Calculated properties

According to PBEsol, B2 PuSb has a cell volume per atom of 25 Å3/atom. Measurements on PuSb (Fm-3m) find a volume of 30.39 Å³/atom (diffraction).
At the PBEsol level, rhombohedral ordered CsSn₀.₅Ge₀.₅I₃ (space group R3m) (-2% uniaxial strain along [11-20]) shows a cell volume per atom of 43 Å3/atom.
At the r²SCAN level, cubic AgAlCuSc (space group F4̄3m) shows a cell volume per atom of 16 Å3/atom.
At the HSE06 level, orthorhombic Co₃Ni₂PtW₂ (space group Pmm2) (+0.75% uniaxial strain along [001]) shows a cell volume per atom of 12 Å3/atom.